{"formula": "In4Te2S", "sg": "Pnnm", "xc": "r2SCAN+rVV10", "mass per unit volume [g/cm^3]": 5.87, "cohesive energy E_c [eV atom⁻¹]": 3.09}
{"formula": "tetragonal ordered In₀.₈Ga₀.₂Pb", "sg": "P4/m", "xc": "r2SCAN", "formation energy [eV atom⁻¹]": 0.04}
{"formula": "rhombohedral AgZn₃", "sg": "R3̄m", "xc": "r2SCAN", "volume [Å³/atom]": 15.0}
{"formula": "rhombohedral GdZnPO", "sg": "R3̄m", "xc": "r2SCAN", "mass per unit volume [g/cm^3]": 6.59, "energy above the convex hull of competing phases [meV atom⁻¹]": -77}
{"formula": "orthorhombic NbMo₂Al", "sg": "Ama2", "xc": "r2SCAN", "rigidity modulus [GPa]": 111, "tensile modulus [GPa]": 283}
{"formula": "tetragonal AlTaO₄ (aluminum orthotantalate)", "sg": "I4₁md", "case": "temperature: 300", "xc": "Boltzmann equation in PET-MAD, on a structure that the potential relaxed and DFT didn't", "coherence (tunnelling) conductivity normalised to total κ_L at 300 K (BTE, MLIP force constants) [%]": 5.14, "Γ_4ph/Γ_total of heat-carrying modes (300 K, BTE, ML potential) [%]": 5.1, "Λ at κ_cum/κ_L = 0.5 (MLP-based phonon BTE, 300 K) [nm]": 26.1, "κ_ph(300 K) along a from Boltzmann transport with a machine-learned force field [W/m·K]": 9.06, "MLIP-BTE κ_l ∥ b at 300 K [W/m·K]": 9.06, "κ_ph ∥ c (300 K, BTE, ML potential) [W/m·K]": 13.34, "experiment": "AlTaO4 (C2/m): thermal conductivity = 3.9 W/(m K) (polycrystal, 94.5% dense, 298 K, laser flash with DSC heat capacity)"}
{"formula": "rhombohedral CaHgO₂", "sg": "R3̄m", "xc": "an optimally tuned hybrid (PBE-based, with a spin-orbit correction)", "calculated lowest direct band gap minus fundamental band gap from the optimally tuned hybrid [eV]": 0.45}
{"formula": "orthorhombic KCuTe₂Se₂", "sg": "P2₁2₁2₁", "xc": "r2SCAN", "net spin moment [μB/atom]": 0.00}
{"formula": "trigonal Ti₄Be₂C₅", "sg": "P3̄m1", "xc": "r2SCAN with the coupling to phonons", "electronic specific heat coefficient γ calculated with r2SCAN [mJ/(mol K²)]": 3.49}
{"formula": "Be2SnSiP4", "sg": "I-4", "case": "(102) surface", "xc": "r2SCAN", "surface energy per unit area [J m-2]": 1.11}
{"formula": "beta-FeB₄O₇", "xc": "r2SCAN+U, with HSE06's ε∞", "total (electronic + ionic) dielectric constant": 9.0}
{"formula": "trigonal Ti₂WO₆", "sg": "P3̄1m", "xc": "r2SCAN+U", "volume [Å³/atom]": 10.7}
{"formula": "tetragonal Ca₄SbBr₅", "sg": "I4₁/amd", "case": "temperature: 300, bands: hse06, carriers: holes, doping: 19", "xc": "AMSET (r2SCAN's bands fitted to HSE06's, with spin-orbit coupling)", "relative contribution of polar optical phonons to hole scattering in the pure crystal at 300 K [%]": 98, "AMSET-predicted Seebeck coefficient α at n_h = 10¹⁹ cm⁻³ and T = 300 K [μV K⁻¹]": 288}
{"formula": "monoclinic Pd₃SnO₈", "sg": "Pm", "xc": "HSE06", "calculated minimum direct energy gap [eV]": 1.93}
{"formula": "Ca3Ta2Si", "sg": "P4/nmm", "xc": "r2SCAN", "v_F (rms) [10⁵ m/s]": 3.31, "plasma frequency along the a axis [eV]": 3.10, "intraband plasma frequency for b-axis polarisation [eV]": 3.10, "plasma frequency for light polarized along c [eV]": 1.61}
{"formula": "tetragonal TaMo₃(110) surface", "sg": "P4/mmm", "xc": "r2SCAN", "surface energy per unit area [J m-2]": 3.05}